Computed values

Q: What does GFN1-xTB (tight binding) give for rhombohedral Al$_2$As$_4$Ga$_3$Sb (space group No. 160)?
A: The lowest ω$_{opt}$(Γ) (< 0 if imaginary) is 22.29 cm⁻¹.

Q: What does r2SCAN+D3(BJ) give for triclinic Br$_2$ClY (space group No. 1) (remark: doubtful)?
A: The electron effective mass m* is 1.82 m_0.

Task: estimate the r2SCAN+D3(BJ) result for monoclinic BiSb$_2$ScSe$_2$Te$_4$ (space group No. 6) (+1.5% biaxial strain in the (010) plane, other dimensions held).
Answer: strain energy 2.585 meV atom⁻¹ and average in-plane stress (tensile positive) 0.842 GPa

Task: estimate the PBEsol result for tetragonal Ga$_2$LiNaS$_4$ (space group No. 82).
Answer: B$_0$ 41 GPa

Experimentally, MnO (Fm-3m) has an ordered moment of 4.892 μB (for Mn, bulk).
Task: estimate the HISS result for cubic MnO (space group No. 216).
Answer: maximum zone-centre phonon frequency ω$_{max}$ of the modelled cell 519.9 cm⁻¹ and highest spin moment of any atom 4.338 μB

Task: estimate the r2SCAN+D3(BJ) result for BiSbSe3 (space group Pmn21).
Answer: lowest ω$_{opt}$(Γ) (< 0 if imaginary) 14.00 cm⁻¹

Task: estimate the PBEsol result for Mo2Ge (space group P-31m) (remark: doubtful: it relaxed to a cell whose proportions differ from the given one's by over 8%).
Answer: volume per atom 18.1 Å³/atom

Q: What does MACE-MPA-0 (machine-learned potential) give for tetragonal BaLi$_4$Pt$_2$ (space group No. 139)?
A: The heat of formation is -0.37 eV per atom.

Task: estimate the HSE06 result for monoclinic GaN$_4$Sc$_2$Y (space group No. 12).
Answer: calculated band gap 1.63 eV

Q: What does r²SCAN give for cubic AgBiMgSr (space group No. 216)?
A: The heat of formation is -0.35 eV per atom.

Task: estimate the r2SCAN-L result for orthorhombic PtRhRuW (space group No. 47).
Answer: density of states within about 0.2 eV of the Fermi energy 0.835 states/eV per atom and mean Fermi velocity ⟨v$_F$⟩ 3.558 10⁵ m/s

Q: What does r²SCAN give for monoclinic Al$_2$InN$_6$Sc$_2$Y (space group No. 8) (+1.5% shear strain between [001] and [010])?
A: The avg. NN distance r$_{NN}$ is 2.135 Å, the shortest In nearest-neighbour distance is 2.252 Å and the d$_{max}$ from In to its first coordination shell is 2.382 Å.

Q: What does HSE06 give for monoclinic MgS$_2$Te$_2$Zn$_3$ (space group No. 5)?
A: The calculated lowest direct bandgap is 2.613 eV.

Q: What does HSE06 give for rhombohedral C$_3$Si$_5$ (space group No. 160) (+2% uniaxial strain along [0001]) (remark: doubtful: the cell isn't fully relaxed)?
A: The volume per atom is 12.3 Å³/atom.

Task: estimate the LDA result for rhombohedral BBa$_2$IN$_2$ (space group No. 166).
Answer: electron effective mass m* 0.36 m_0

Task: estimate the rVV10 result for 1T-SiTe$_2$ (remark: without LO-TO splitting).
Answer: top zone-centre optical mode 265 cm⁻¹

Q: What does HSE06 give for monoclinic O$_7$Si$_2$SnTi (space group No. 5) (on the lattice of SnZrSi2O7)?
A: The calculated lowest direct bandgap is 2.879 eV.

Task: estimate the r2SCAN+D4 result for rhombohedral InO$_2$Rb (space group No. 166) (remark: doubtful).
Answer: harmonic mean of the directional hole effective masses 1.352 m_0

Task: estimate the PET-OMat-S (machine-learned potential) result for trigonal FeV$_2$ (space group No. 164).
Answer: C$_{44}$ 106.4 GPa, Hill-averaged Poisson ratio 0.311, polycrystalline P-wave velocity 6.587 km/s, v$_t$ (polycrystal) 3.453 km/s and Debye temperature Θ$_D$ from the average sound velocity 500.0 K

Q: What does PBEsol give for monoclinic ordered BaSe$_{2.5}$S$_{0.5}$ (space group No. 5) (remark: doubtful: the cell and its end members may not have kept one structure)?
A: The mixing energy relative to BaS$_3$ and BaSe$_3$ in the Aea2 structure is 22.96 meV atom⁻¹.

Q: What does MS2 give for monoclinic AlGaSSe$_2$ (space group No. 9) (remark: doubtful: it includes the strain energy of another functional's geometry)?
A: The heat of formation is -0.83 eV per atom.

Q: What does PBEsol give for ZrSiO4 (space group I41/amd) (+4.5% biaxial strain in the (110) plane, other dimensions held)?
A: The strain energy is 65.55 meV atom⁻¹ and the average in-plane stress (tensile positive) is 19.49 GPa.

Q: What does HSE06 give for monoclinic Ga$_3$Ge$_2$Mg$_6$Si (space group No. 5)?
A: The volume per atom is 19.8 Å³/atom.

When OZn (P63mc) is measured, the band gap is 3.4 eV.
Task: estimate the HSE06 result for trigonal OZn (space group No. 156).
Answer: calculated lowest direct bandgap 2.457 eV